Crystal & Symmetry & System & Theory & Calculated direct band gap [eV] & expt. \\
\hline
TiSn$_3$S$_8$ & R$\bar{3}$m & -1% uniaxial strain along [1-100] & HSE & 1.436 & - \\
B4 MgO & - & - & GW (G₀W₀@LDA) & 5.840 & MgO (rock-salt, Fm-3m): band gap 8.0 eV (approximate value) \\
K$_2$PdC$_2$ & P$\bar{3}$m1 & on the lattice of Rb2PdC2 & GW (G₀W₀@PBE) & 1.767 & unstrained K2PdC2 (P-3m1): smallest direct gap 2.55 eV (powder, diffuse reflectance) \\
tetragonal BaTiO$_3$ & P4mm & - & r²SCAN+rVV10+SOC & 2.591 & smallest direct gap 3.05 eV (298 K, optical absorption) \\